Calculated properties

(2-1-16) rhombohedral Sn3Si2O25P6 surface (R-3, rhombohedral) | DFT-r2SCAN | surface energy per unit area 1.2 J/m2
hexagonal Cu2LaSi (P6_3/mmc, hexagonal) | DFT-r2SCAN | G 49 GPa | Young's modulus (Y) 124 GPa
orthorhombic Zn2BeSi3As6 (Pna2_1, orthorhombic) | DFT-r2SCAN | r2SCAN high-frequency relative permittivity 10.31
BaGe6 (R-3m) | r²SCAN+rVV10 | G 42 GPa | Young's modulus (Y) 102 GPa
tetragonal LuSrBaSi2O2S4F3 (P-4m2, tetragonal) | PBEsol ΔSCF, scaled to measurement | estimated lowest 4f→5d absorption energy of Ce³⁺ 2.71 eV
tetragonal SnCd2GeN4 (I-4, tetragonal) | DFT-r2SCAN | volume per atom 14 Å³/atom
K15Ga15O28(NH2)F3 (P1) | DFT-HSE06 | net magnetic moment μ 0.0 Bohr magnetons per atom
(1 0 0) orthorhombic NbCa4Li10NaSi4S20 surface (I222, orthorhombic) | r²SCAN+rVV10 | semi-local DFT ionization potential (IP) 6.67 eV | electron affinity (semilocal DFT) 4.75 eV
orthorhombic PdBa2Si3 (Pmm2, orthorhombic) | r²SCAN+rVV10 | formation energy per atom -0.6 eV atom⁻¹
triclinic Ti4Ge7MoF32 (P1, triclinic) | r²SCAN+U+rVV10 | volume per atom 14 Å³/atom
rhombohedral Ru4SeS7 (R-3, rhombohedral) | DFT-HSE06 | calculated min. direct gap 1.90 eV | calculated band gap including spin-orbit coupling 1.57 eV
Ba3Sr2Sc4NbO13 (P4/mmm) | DFT-PBEsol | G 66 GPa | Young's modulus (Y) 169 GPa
orthorhombic Be3TeSe2 (Cmc2_1, orthorhombic), carriers: holes | HSE06 with spin-orbit coupling where it matters, at 300 K | density of states effective mass of holes calculated with the HSE06 hybrid functional 0.52 m₀
tetragonal AlLiGeTe4 (I-4, tetragonal) | DD-RSH-CAM with spin-orbit coupling | calculated bandgap difference (lowest direct − fundamental, DD-RSH-CAM) 0.92 eV
Hg8GaGe2AsTe16 (P-4) | r²SCAN+rVV10 | G 15 GPa | Young's modulus (Y) 39 GPa
rhombohedral Ga2Hf5C3 (R-3m, rhombohedral) | DFT-r2SCAN | elongation of the Wulff shape 1.13 | flatness of the equilibrium crystal shape 1 | percentage of total facet area from the dominant form in the equilibrium morphology 42 % | average surface energy of the equilibrium crystal shape 2.13 J/m2 | E_form (5 nm NP) -0.637 eV atom⁻¹ | sphericity of the Wulff shape 0.91